Simulation summary

r2SCAN predicts that HfMoSi (P-62m, #189) has a lattice constant a of 7.026 Å, a lattice constant c of 3.453 Å, a density of 10.21 g/cm³, a mean distance to the nearest neighbour of 2.622 Å and a mean distance from Hf to its 11 nearest neighbours of 2.888 Å.
r2SCAN predicts that the (0001) surface of hcp Ba (P63/mmc) (3.6 Å film) has a density of states within about 0.2 eV of the Fermi level of 4.610 states/eV per atom.
HISS gives C at the N position (C_N) in Np₂NSb (R-3m, #166) (25% C-doped) a net spin moment of the cell of 28.61 μB and a largest spin moment on one atom of 3.276 μB.
PBEsol gives TiV₂Si₆ (C222, #21) an elastic Debye temperature of 796.5 K.
HSE06+D3 gives Hg₃ZrSe₂Cl₆ (P2₁/c, #14) a lattice constant a of 6.631 Å, a lattice constant b of 7.664 Å and a lattice constant c of 13.32 Å. Experimentally, Hg3ZrSe2Cl6 (P21/c) has a = 6.633, c = 13.113 Å (diffraction, on the paper's own axes).
PBEsol gives the (110) face of V₃W (Fm-3m, #225) (6.4 Å thick) a work function of 4.9 eV.
HSE06 gives C at the O position (C_O) in La₃BiO (R-3m, #166) (sublattice concentration 1/7) (remark: doubtful: it includes the strain energy of another functional's geometry) a substitution energy of 4.5 eV.
r2SCAN predicts that MgCo₄Ga₃ (R-3m, #166) has a volume of 12 Å³/atom.
r²SCAN+SOC gives a neutral vacancy on the B sublattice (V_B) in Ti₂Ir₆B (P4/mmm, #123) (36-atom simulation cell) a density of states within about 0.4 eV of the Fermi level of 0.363 states/eV per atom.
LDA predicts that Zr₂TeSe (Amm2, #38) (remark: doubtful: it includes the strain energy of another functional's geometry) has an energy of mixing from ZrTe and ZrSe in the P63/mmc structure of 42.59 meV/atom.
PBEsol gives Ag at the Au position (Ag_Au) (next to 6 Au, 6 La and 2 Sr) in SrLa₅Au₆ (C2/m, #12) (sublattice concentration 1/18) a density of states within about 0.4 eV of the Fermi level of 0.847 states/eV per atom.
r2SCAN gives the (11-20) face of RbCrVCl₆ (P312, #149) (9.3 Å thick) a mean distance to the nearest neighbour of 2.441 Å, a distance between the film's outermost nuclei of 8.863 Å and a shortest distance between two atoms of 2.262 Å.